DFT results

Within HSE06, the Ga4Ge2Sc3(10-10) surface (space group P-62m) (17.8 Å thick layer) is found to have a density of states within about 0.2 eV of the Fermi energy of 0.405 states/eV per atom.
the Ni5Pd(10-10) surface (space group P-62m) (3.8 Å thick layer) was studied in r2SCAN, where its density of states within about 0.2 eV of the Fermi energy equals 1.022 states/eV per atom, its degree of spin polarisation around EF equals -67.63 % and its maximum spin magnetic moment on a single atom equals 0.909 μ_B.
A neutral V_Al center (site 1 of 6) in Al6As2P3Sb (space group Cm) (supercell size: 36 atoms, reference: pure elements) was studied in PBEsol, where its formation energy equals 3.1 eV.
Within r2SCAN+rVV10, a neutral H_i center in Nb2PdS6 (space group C2/m) (calculated in a cell of 27 atoms) is found to have a largest displacement magnitude among host-lattice atoms of 0.091 Å.
Within MACE-MPA-0 (machine-learned potential), a neutral Al vacancy (next to 8 Al and 4 V) in VMn2Al5 (space group I4/mmm) (32-atom cell, from the pure elements) is found to have a formation energy of 1.5 eV.
Within r2SCAN, the Ca2O4Si(001) surface (space group C2/c) (5.9 Å thick layer) is found to have a calculated bandgap energy of 4.5 eV.
Within PBEsol+SOC, L12 TbTl3 (remark: not the ground state) is found to have a density of states within about 0.2 eV of the Fermi energy of 2.206 states/eV per atom, a maximum spin magnetic moment on a single atom of 5.591 μ_B and a largest orbital moment magnitude on any atom of 1.795 μ_B.
Within HSE06, a Cu_Au center (8-fold site) in AlAu3Y2Zn4 (space group C222) (1-in-9 replacement) is found to have a density of states within about 0.4 eV of the Fermi energy of 0.392 states/eV per atom.
HIOSr (space group Pnma) was studied in HSE06, where its unit-cell parameter a equals 7.760 Å, its lattice parameter b equals 4.252 Å, its lattice parameter c equals 10.97 Å, its crystal density equals 4.248 g/cm^3, its average nearest-neighbor distance ⟨dNN⟩ equals 1.860 Å and its minimum nearest-neighbour distance equals 0.962 Å. Measurements on HIOSr (Pnma) find a = 7.729 Å (synchrotron X-ray powder diffraction, on the paper's own axes).
the AlCu2FeO4(10-10) surface (space group P-3m1) (12.2 Å thick layer) was studied in r2SCAN, where its ionization potential (IP) equals 4.9 eV.
Within r2SCAN+SOC, a Ga_Sb center in A15 SbV3 (1-in-8 replacement) is found to have a substitution energy of 0.3 eV.
Within PBEsol, AlIn3Mg8Ru4 (space group Imm2) is found to have an enthalpy of formation of -0.1 eV atom⁻¹.
Within r2SCAN, a Pd_Ti center (11-fold site) in omega-phase Ti (1-in-36 replacement) is found to have a density of states within about 0.4 eV of the Fermi energy of 1.090 states/eV per atom.
Within SG4, the BPd2(010) surface (space group Pnnm) (10.2 Å thick layer) (remark: doubtful: it includes the strain energy of another functional's geometry) is found to have a surface formation energy of 1.9 J m⁻².
Within optB88-vdW, As substituting for S (site 1 of 5) in Hf3Ta2S5Se5 (space group P3m1) (1 in 15) is found to have a density of states within about 0.4 eV of the Fermi energy of 0.314 states/eV per atom.
Within r2SCAN, K4Ag2Au2Se3S (space group Imm2) is found to have a crystal density of 5.370 g/cm^3, an average nearest-neighbor distance ⟨dNN⟩ of 2.826 Å, a unit-cell parameter a of 4.481 Å, a lattice parameter b of 18.57 Å, a lattice parameter c of 7.692 Å and an average nearest-neighbor distance around S (CN = 3) of 2.518 Å.